We ran CHGNet 0.3.0 (machine-learned potential) on Bi$_2$VAsO$_8$ (space group I$\bar{4}$) and found that its cell volume per atom is 13 Å³ per atom. When Sc$_3$RhCo$_2$ (space group P4/mmm) is calculated with DFT-PBEsol, the cell volume per atom is 15 Å³ per atom. Experimentally, unstrained NbS (P-6m2) has a volume of 15.55 Å³/atom (diffraction). When NbS (space group P-6m2) (+1% biaxial strain in the (10-10) plane) is calculated with HSEsol, the cell volume per atom is 15 Å³ per atom. When Ga$_4$Al$_3$InAs$_6$Sb$_2$ (space group Cm) (-1.2% axial strain in the [100] direction) is calculated with hybrid DFT (HSE06), the cell volume per atom is 25 Å³ per atom. We ran DFT (r2SCAN) on Sc4ZrCd5 (space group P4/mmm) and found that its cell volume per atom is 22 Å³ per atom. We ran hybrid DFT (HSE06) on Ni$_4$GaSn$_2$Sb (space group I4/mmm) and found that its cell volume per atom is 17 Å³ per atom. When Sr$_6$IrO (space group P$\bar{3}$1m) (+1.6% axial strain in the [0001] direction) is calculated with PET-OMAD-S (machine-learned potential), the cell volume per atom is 39 Å³ per atom. As measured, unstrained C14H4S12 (P-1) has a volume of 15.67 Å³/atom (292 K, diffraction). We ran PET-OMat-S+D3(BJ) (machine-learned potential) on C$_{14}$H$_4$S$_{12}$ (space group P$\bar{1}$) ((010)-plane biaxial strain: +1.2%) and found that its cell volume per atom is 15 Å³ per atom. When Ti$_4$N$_3$ (space group I4/mmm) (at 5 gigapascals) is calculated with DFT-PBEsol, the cell volume per atom is 10 Å³ per atom. When antiperovskite Ti$_3$AlN is calculated with r²SCAN-L, the cell volume per atom is 14 Å³ per atom. When Zr$_3$TiSe$_8$ (space group R$\bar{3}$m) (at 1 gigapascals) is calculated with rev-vdW-DF2, the cell volume per atom is 24 Å³ per atom. When Mg$_4$ZnCdSe$_6$ (space group C2) is calculated with hybrid DFT (HSE06), the cell volume per atom is 21 Å³ per atom. We ran DFT-PBEsol on Hf$_2$PdN (space group Cmcm) (+1% axial strain in the [100] direction) and found that its cell volume per atom is 15 Å³ per atom. We ran r²SCAN+rVV10 on PtNi$_8$CuSn$_2$ (space group P3m1) and found that its cell volume per atom is 12 Å³ per atom. When CoPd4In (space group Cmmm) is calculated with DFT (r2SCAN), the cell volume per atom is 15 Å³ per atom. When Heusler FeCo$_2$Ge ((110)-plane biaxial strain: -2%) is calculated with SevenNet-l3i5 (machine-learned potential), the cell volume per atom is 12 Å³ per atom. When Sr$_2$TiPt$_4$Ga$_3$ (space group P$\bar{4}$m2) is calculated with DFT (r2SCAN), the cell volume per atom is 20 Å³ per atom. When Hf$_3$Ti$_3$Ni$_4$Zn$_2$ (space group I4mm) (I4mm-ordered, unlike-pair fraction 78%) is calculated with DFT (r2SCAN), the cell volume per atom is 15 Å³ per atom. When AuAl (space group P2$_1$/m) is calculated with hybrid DFT (HSE06), the cell volume per atom is 17 Å³ per atom. We ran PET-MAD-S 1.6 (machine-learned potential) on Sn$_5$Pb$_3$Si$_2$ (space group Imm2) and found that its cell volume per atom is 34 Å³ per atom. We ran PET-OMAD-S (machine-learned potential) on bismuth iridate pyrochlore ((111)-plane biaxial strain: -0.75%) and found that its cell volume per atom is 12 Å³ per atom. We ran DFT (r2SCAN) on Mg2Cu4SiGeS6Se2 (space group Cm) (at 15 GPa) and found that its cell volume per atom is 17 Å³ per atom. When C5H8Cl8Ta2O5 (space group P21/c) is calculated with rVV10, the cell volume per atom is 16 Å³ per atom. When SbAl$_4$PAs$_4$ (space group Imm2) is calculated with PET-OMAD-S (machine-learned potential), the cell volume per atom is 24 Å³ per atom.